With r2SCAN, from the elastic constants, we obtain for alpha-ZnP2O6 a longitudinal sound speed of a polycrystal of 6.37 km/s, a shear sound speed of a polycrystal of 3.54 km/s and a Debye temperature from the elastic constants of 512 K. Calculations on Al2SiO5 in Pnnm with a learned potential, quasi-harmonic to first order, on a structure that the potential relaxed and DFT didn't yield a thermal expansion along c at 300 K by a learned potential of 0.4 10⁻⁶/K. When it is measured, the linear thermal expansion coefficient is 2.8 10⁻⁶/K (along c, 300 to 1273 K, powder XRD). Calculations on AgBC4N4 in P-43m with DD-r2SCANH with spin-orbit coupling yield an excess of the least direct gap over the band gap by DD-r2SCANH of 0.09 eV. With r2SCAN+rVV10, we obtain for NaAl6Sb7Te8Cl24 in P1 a volume of 29.9 Å³ per atom.